Calculated properties

Formula & Symmetry & Case & Theory & Remark & Result & observed \\
\hline
Sc2AgGa & P4/mmm & (110) surface, 4.7 Å film & SOGGA & - & work function 3.79 eV & - \\
RuTiZr₂N₄ & P2₁/m, no. 11 & neutral Ti_Zr defect (site 1 of 2), cell size N_atoms = 32 & HSE06 & - & density of states within about 0.4 eV of the Fermi level 0.181 states/eV per atom & - \\
Co₂TiGe & Fm-3m, no. 225 & - & HSE06 & - & calculated band gap 0.00 eV & - \\
ordered Al₁.₅Ga₀.₅Te₅ & Cm, no. 8 & - & HSE06 & - & calculated band gap 1.38 eV & - \\
Ca3AsClBr2 & P4/mmm & Ge substituting for As, 1 in 4 & r2SCAN & - & net spin moment of the cell 0.932 μB; largest spin moment on one atom 0.381 μB & - \\
Sc₂Te₃ & Fddd, no. 70 & (100)-oriented surface, d_slab = 6.1 Å & HSE06 & - & calculated smallest direct gap 1.003 eV & - \\
BiScSe₃ & P2₁/m, no. 11 & (100)-oriented surface, d_slab = 13.0 Å & r2SCAN & - & surface energy 0.58 J/m² & - \\
ordered MgSe₀.₂₅Te₀.₇₅ & R3m, no. 160 & (11-20)-oriented surface, d_slab = 4.5 Å & r2SCAN & - & surface energy 0.34 J/m² & - \\
ZnBeTe₂ & Pna2₁, no. 33 & (010)-oriented surface, d_slab = 4.1 Å & HSE12 & - & calculated band gap 3.81 eV & - \\
NbRhO₄ & P2/c, no. 13 & (001)-oriented surface, d_slab = 7.7 Å & r²SCAN+D3(BJ) & - & surface energy 1.89 J/m² & - \\
AgTaHf & P4/nmm, no. 129 & Mo_Ta defect, site fraction 1/8 & AM05 & - & density of states within about 0.4 eV of the Fermi level 0.793 states/eV per atom & - \\
PbCsBr₃ & Cmcm, no. 63 & (100)-oriented surface, d_slab = 4.5 Å & PBEsol & - & ionization potential 5.89 eV & PbCsBr3 (Pnma): ionisation energy = 5.8 eV (film) \\
Bi₂MnS₄ & I4₁/amd, no. 141 & - & MS1 & - & largest spin moment on one atom 4.249 μB & - \\
Cu₄RuY₅ & P4/mmm, no. 123 & (110)-oriented surface, d_slab = 4.8 Å & PBEsol & doubtful & density of states within about 0.2 eV of the Fermi level 0.836 states/eV per atom & - \\
NiFeB₂ & P2₁/m, no. 11 & (010)-oriented surface, d_slab = 6.0 Å & PBEsol & - & mean distance to the nearest neighbour 1.918 Å; distance between the film's outermost nuclei 4.432 Å; shortest distance between two atoms 1.760 Å & - \\
AgGdSi & P-62m, no. 189 & - & r2SCAN & - & bulk modulus 91 GPa & - \\
Zr3TiN4 & I4/mmm & - & HSEsol & - & density of states within about 0.4 eV of the Fermi level 0.335 states/eV per atom & - \\
Ti2Te2P & R-3m & - & rev-vdW-DF2 & - & formation energy -0.95 eV per atom & - \\
ZrNb5N6 & P-6m2 & neutral Zr vacancy, 48-atom cell, from the pure elements & PET-OMAD-S (machine-learned potential) & - & formation energy 2.59 eV & - \\
In₂BaS₂Se₂ & Cccm, no. 66 & N_S defect, site fraction 1/8 & PBEsol & - & net spin moment of the cell 1 μB; largest spin moment on one atom 0.621 μB & - \\
Ge₄Sn₃Si₃C₆ & Cm, no. 8 & - & r2SCAN & - & density of states within about 0.4 eV of the Fermi level 0.078 states/eV per atom; energy of mixing from Ge2Si3C3 and Ge2Sn3C3 in the Pm structure 27.92 meV/atom & - \\
Zn₈Hf & I4/mmm, no. 139 & neutral Hᵢ defect, 27-atom cell, Hf-rich growth conditions & SOGGA & doubtful: it includes the strain energy of another functional's geometry & formation energy 0.08 eV & - \\
MgHgZnS3 & Imm2 & - & GLLB-SC & - & calculated band gap 2.48 eV & - \\
BiAgMg & P4/nmm, no. 129 & - & PBEsol & - & lowest optical phonon at the zone centre (negative if imaginary) 37.58 cm⁻¹ & - \\
Sn2Si7C & R3m & neutral C-on-Si antisite (site 5 of 7), 40-atom cell & mBEEF & - & density of states within about 0.4 eV of the Fermi level 0.083 states/eV per atom & - \\
Rh₇ScCa₂P₃ & I-4m2, no. 119 & - & vdW-DF2 & - & density of states within about 0.4 eV of the Fermi level 0.602 states/eV per atom & - \\
TiCu₄Te₄ & I-42m, no. 121 & - & PBEsol & - & volume 22.9 Å³ per atom & - \\
In₃AuMg₁₂ & P4/mmm, no. 123 & - & r2SCAN & - & lattice constant a 4.428 Å; lattice constant c 17.44 Å & - \\
NiPdK₂H₆ & P-3m1, no. 164 & Cu_Ni defect, site fraction 1/6 & HSE06 & - & density of states within about 0.4 eV of the Fermi level 0.063 states/eV per atom & - \\
ordered Hf₀.₅Zr₁.₅N & Amm2, no. 38 & (010)-oriented surface, d_slab = 3.8 Å & r²SCAN+SOC & - & density of states within about 0.2 eV of the Fermi level 0.827 states/eV per atom & - \\
ZrCdF₆ & Fm-3m, no. 225 & (001)-oriented surface, d_slab = 4.2 Å & HSE06 & - & ionization potential 10.65 eV & - \\
Rh₃IrP₈ & P1, no. 1 & - & r2SCAN & - & hole mass (harmonic mean over directions) 0.324 m_e; median energy of the optical transitions 3.718 eV; energy of mixing from RhP2 and IrP2 in the P21/c structure -0.606 meV/atom & - \\